Computed values

When ordered MgSn₀.₂₅Si₀.₇₅N₂ (R3m) is calculated with DFT-PBE (remark: doubtful), the average electronic part of the relative permittivity is 5.414 and the long-wavelength refractive index n_∞ averaged over polarisation directions is 2.327.
When zinc blende GaAs(110) surface (F4̄3m) (slab thickness = 10.2 Å) is calculated with DFT (LDA), the E_vac − E_CBM is 4.40 eV. In the lab, it shows an electron affinity of 4.07 eV (single crystal, (110) face, photoelectric threshold minus gap).
When Hf3Zr4Sn (Pmm2) is calculated with DFT-PBE, the lattice parameter a is 3.232 angstrom, the b-axis length is 10.21 angstrom and the c is 5.542 angstrom.
When a (0001) film of Pt2Rh (about 14 Å thick ({111} on the underlying cubic axes), with Au for the outermost Pt) is calculated with DFT-PBE, the mean distance to the closest neighbouring atom is 2.746 angstrom, the height difference Δz between the highest and lowest atoms is 11.52 angstrom and the substituent–host NN distance in the slab is 2.882 angstrom.
When P substituting for As in chalcopyrite MgSiAs2 (I-42d) (1 in 16) is calculated with optB88-vdW (remark: doubtful: it includes the strain energy of another functional's geometry), the ΔE_sub is -0.28 eV.
We ran DFT-r2SCAN on an antimony substitutional on tellurium (Sb_Te) (site 4 of 5) in ordered W₀.₅Mo₀.₅Te₁.₂₅S₀.₂₅Se₀.₅ (Cm) (1/10 substitution) (remark: doubtful: the moment doesn't fit the electron count, so bands are partly filled on this k-mesh) and found that its total magnetization of the cell is 0.874 Bohr magnetons and its largest single-site spin moment (m_max) is 0.114 Bohr magnetons.
When a neutral oxygen interstitial (Oᵢ) in ScInSiGeO₇ (P1) (33 atoms/cell) is calculated with DFT-PBE, the largest displacement of a host atom is 0.907 angstrom.
We ran PBE+D3(BJ) on a neutral sulfur antisite on the selenium site (S_Se) in TaWS₂Se₂ (P6̄m2) (24 atoms/cell) and found that its density of states within about 0.4 eV of the Fermi energy is 0.354 states/eV per atom.
We ran DFT (LDA) on ordered W₀.₅Mo₀.₅(001) surface (P2₁/m) (slab thickness = 20.7 Å) and found that its computed energy gap is 0.00 eV.
We ran DFT-PBEsol on the neutral boron interstitial (Bᵢ) in FeB-type TiSi (Pnma) (32-atom host supercell, Si-rich regime) and found that its formation enthalpy is 1.31 eV.
We ran DFT-PBEsol on wurtzite AlN(101̄0) surface (slab thickness = 8.1 Å) and found that its E_vac − E_CBM is 3.16 eV. As measured, AlN (P63mc) has an electron affinity of 1.9 eV.
We ran DFT-r2SCAN on Se substituting for As in InAlAsBi (R3m) (1 in 7) and found that its ΔE_sub is 0.11 eV.
We ran DFT-r2SCAN on SmScIr₄ intermetallic (F4̄3m) and found that its net magnetic moment μ is 0.84 μB/atom.
When a boron substitutional on silicon (B_Si) (site 3 of 4) in SiC (Cm) (1/16 substitution) is calculated with GFN1-xTB (tight binding), the computed maximum gap around the Fermi energy is 1.929 eV and the computed energy separation between the highest filled and lowest empty states is 0.000 eV. Experiment gives undoped SiC (4H, P63mc) a band gap of 3.2 eV (indirect).
We ran PBE+D3(BJ) on a neutral missing oxygen atom (v_O) in GeO₂ (I4₁/amd) (30 atoms/cell) and found that its computed maximum gap around the Fermi energy is 1.435 eV and its computed energy separation between the highest filled and lowest empty states is 1.435 eV. As measured, undoped GeO2 (rutile, P42/mnm) has a band gap of 4.68 eV (10 K, optical absorption).
When tantalum niobium nitride (Ta₅NbN₆) (P6̄2m) is calculated with MACE-MPA-0 (machine-learned potential), the G_Hill is 90.07 GPa, the Young's modulus (Voigt–Reuss–Hill average) is 249.0 GPa, the elastic stiffness c11 is 470.9 GPa, the elastic stiffness c12 is 327.2 GPa, the elastic stiffness c13 is 262.3 GPa and the elastic stiffness c33 is 530.4 GPa.
When a two-dimensional (2D) nanosheet of gamma-InSe (R3m) (number of layers: 2) is calculated with MS2, the ionisation energy is 5.82 eV.
We ran DFT (LDA) on ordered Mg₂Si₀.₅Ge₀.₅(101) surface (P4/mmm) (slab thickness = 3.6 Å) and found that its surface energy γ is 0.74 J/m^2.
We ran PBE+D3(BJ) on a two-dimensional (2D) nanosheet of niobium sulfide (Nb₅S₈) (C2/m) (1L nanosheet) and found that its cleavage energy is 0.65 J/m^2.
When a phosphorus substitutional on tellurium (P_Te) (site 1 of 4) in ordered W₀.₅Mo₀.₅STe (P3m1) (1/12 substitution) is calculated with PBE+D3(BJ), the ΔE_sub is -0.09 eV.
We ran AM05 on PtF4 (Fdd2) (remark: doubtful: it includes the strain energy of another functional's geometry) and found that its enthalpy of formation is -1.24 eV/atom. Experimentally, it has a formation enthalpy of -681.2 kJ/mol, or -1.412 eV per atom (at 298 K, by solution calorimetry).
When ordered CoAs₀.₅Sb₀.₅ (Cm) is calculated with DFT-PBEsol, the mean atomic volume is 14.7 Å3/atom.
We ran PBE+D4 on GaBP2 (P3m1) and found that its effective mass of electrons is 0.32 mₑ.
We ran DFT-PBE on niobium vanadium oxide (NbVO₅) (Pmn2₁) (remark: without LO-TO splitting) and found that its top zone-centre optical mode is 974 cm-1.
When a neutral missing titanium atom (v_Ti) in titanium tantalum niobium carbide (TiTaNbC₃) (P2/m) (24-atom cell, chemical potentials of the pure elements) is calculated with MACE-MPA-0 (machine-learned potential), the formation enthalpy is 5.94 eV.
We ran DFT-r2SCAN on an aluminum substitutional on boron (Al_B) in BN (F4̄3m) (1/27 substitution) and found that its lattice parameter a is 3.642 angstrom, its mean distance between the dopant and its 4 nearest neighbours is 1.745 angstrom and its per-atom volume change ΔV/V_0 is 2.691 %.
When Mg₃Hg₃Se₅S (Cm) is calculated with HSE06@PBE, the computed energy gap is 1.12 eV.
We ran MACE-MPA-0+D3(BJ) (machine-learned potential) on Sc₂TiSiO₇(010) surface (Cm) (slab thickness = 8.7 Å) and found that its surface energy γ is 1.56 J/m^2.
When GeCo(110) surface (Pm3̄m) (slab thickness = 8.3 Å) is calculated with DFT-PBE, the mean distance to the closest neighbouring atom is 2.450 angstrom, the film thickness (nucleus to nucleus) is 6.482 angstrom and the minimum nearest-neighbour distance is 2.378 angstrom.
When Ga substituting for Si in Sn3SiGe4 (P3m1) (1 in 4) is calculated with r2SCAN+rVV10, the density of states within about 0.4 eV of the Fermi energy is 0.114 states/eV per atom.
When a phosphorus substitutional on nitrogen (P_N) in cubic GaN (1/27 substitution) is calculated with DFT-r2SCAN, the ΔE_sub is 2.45 eV.
We ran DFT-PBEsol on a neutral missing zinc atom (v_Zn) in copper zinc lead sulfide (Cu₂ZnPbS₄) (I4̄) (32 atoms/cell) and found that its average outward displacement of the defect's nearest neighbors is -0.061 angstrom and its largest displacement of a host atom is 0.125 angstrom.